## barium chromate(VI) (space group I4₁/a), at 2.5 GPa
HSE06 results
unit-cell edge length a: 5.279 Å
c lattice constant: 13.06 Å
density ρ: 4.623 g/cc
mean nearest-neighbour distance: 1.814 Å
minimum first-shell distance around Ba: 2.742 Å
largest Ba–ligand distance in the first coordination shell: 2.768 Å
observed: BaCrO4 (Pnma) at ambient pressure: density 4.498 g/cm³ (293 K)

## HfZr2O (space group C2)
r2SCAN results
unit-cell edge length a: 5.597 Å
b-axis lattice constant: 9.771 Å
c lattice constant: 5.161 Å
density ρ: 8.871 g/cc
mean nearest-neighbour distance: 2.250 Å
β angle of the conventional unit cell: 90.71 deg

## Hf₃InO (space group Cmcm), (001)-plane biaxial strain: -3%
r2SCAN results
unit-cell edge length a: 3.166 Å
b-axis lattice constant: 11.15 Å
c lattice constant: 9.631 Å
density ρ: 13.02 g/cc
mean nearest-neighbour distance: 2.368 Å
minimum first-shell distance around In: 2.946 Å

## ZrTiSnS6 (space group R3), +2% biaxial strain in the (0001) plane
HSE06+D3 results
unit-cell edge length a: 6.322 Å
c lattice constant: 17.82 Å
density ρ: 3.635 g/cc
mean nearest-neighbour distance: 2.478 Å
minimum first-shell distance around Ti: 2.451 Å
largest Ti–ligand distance in the first coordination shell: 2.452 Å

## CoNi₆Sb (space group P4/mmm)
r2SCAN results
unit-cell edge length a: 3.605 Å
c lattice constant: 7.166 Å
density ρ: 9.501 g/cc
mean nearest-neighbour distance: 2.486 Å
minimum first-shell distance around Ni: 2.464 Å
largest Ni–ligand distance in the first coordination shell: 2.621 Å

## V4InAlC2 (space group P-6m2), at 3 GPa
r2SCAN results
unit-cell edge length a: 2.934 Å
c lattice constant: 13.26 Å
density ρ: 6.209 g/cc
mean nearest-neighbour distance: 2.208 Å
minimum first-shell distance around C: 2.008 Å
largest C–ligand distance in the first coordination shell: 2.021 Å

## UVC₂ (space group Pnma), uniaxial strain ∥ [001]: +1.5%
r2SCAN results
unit-cell edge length a: 5.534 Å
b-axis lattice constant: 3.173 Å
c lattice constant: 10.90 Å
density ρ: 10.87 g/cc
mean nearest-neighbour distance: 2.153 Å
minimum first-shell distance around C: 2.058 Å
observed: UVC2 (Pnma): a = 5.523, b = 3.25, c = 10.714 Å (on the paper's own axes)

## Zn₆SSe₂Te₃ (space group Pm), (001)-plane biaxial strain: +3%
PBEsol results
unit-cell edge length a: 7.319 Å
b-axis lattice constant: 4.239 Å
c lattice constant: 9.857 Å
density ρ: 5.241 g/cc
mean nearest-neighbour distance: 2.476 Å
minimum first-shell distance around Te: 2.596 Å

## Mg₂Be₂ZnTe₅ (space group R3m), at 2 GPa
r2SCAN results
unit-cell edge length a: 3.947 Å
c lattice constant: 49.48 Å
density ρ: 5.746 g/cc
mean nearest-neighbour distance: 2.765 Å
minimum first-shell distance around Mg: 2.885 Å
largest Mg–ligand distance in the first coordination shell: 2.933 Å

## Ta2HfVC3 (space group Cm)
r2SCAN results
unit-cell edge length a: 10.35 Å
b-axis lattice constant: 3.137 Å
c lattice constant: 5.402 Å
density ρ: 12.10 g/cc
mean nearest-neighbour distance: 2.123 Å
β angle of the conventional unit cell: 100.9 deg

## Sn₄S₅Se₂Te (space group P3m1), uniaxial strain ∥ [112̄0]: -2.25%
r2SCAN+D3(BJ) results
unit-cell edge length a: 3.749 Å
c lattice constant: 24.65 Å
density ρ: 5.173 g/cc
mean nearest-neighbour distance: 2.618 Å
minimum first-shell distance around Sn: 2.574 Å
largest Sn–ligand distance in the first coordination shell: 2.890 Å

## Mo₂Re₂S₇Se (space group P3m1)
r2SCAN+D3(BJ) results
unit-cell edge length a: 3.215 Å
c lattice constant: 24.38 Å
density ρ: 6.605 g/cc
mean nearest-neighbour distance: 2.403 Å
minimum first-shell distance around Re: 2.376 Å
largest Re–ligand distance in the first coordination shell: 2.388 Å

## C₄H₆Cl₁₀Si₄ (space group P1̄)
r2SCAN+D3(BJ) results
unit-cell edge length a: 6.163 Å
b-axis lattice constant: 8.284 Å
c lattice constant: 8.983 Å
density ρ: 1.936 g/cc
mean nearest-neighbour distance: 1.617 Å
minimum first-shell distance around H: 1.094 Å
observed: a = 6.19, b = 8.397, c = 9.041 Å (single crystal, 293 K, single-crystal X-ray diffraction, on the paper's own axes)

## CsRbOsO₄ (space group I4̄)
r2SCAN results
unit-cell edge length a: 6.713 Å
c lattice constant: 8.349 Å
density ρ: 4.172 g/cc
mean nearest-neighbour distance: 2.109 Å

## IrGe₄ (space group P3₁21)
r2SCAN results
unit-cell edge length a: 6.235 Å
c lattice constant: 7.802 Å
density ρ: 9.156 g/cc
mean nearest-neighbour distance: 2.551 Å
minimum first-shell distance around Ge: 2.532 Å
largest Ge–ligand distance in the first coordination shell: 3.135 Å
observed: a = 6.211, c = 7.772 Å (hexagonal)

## FeCo3Au3 (space group Cm), -3% uniaxial strain along [100]
PBEsol results
unit-cell edge length a: 10.84 Å
b-axis lattice constant: 2.793 Å
c lattice constant: 6.583 Å
density ρ: 14.46 g/cc
mean nearest-neighbour distance: 2.473 Å
minimum first-shell distance around Au: 2.611 Å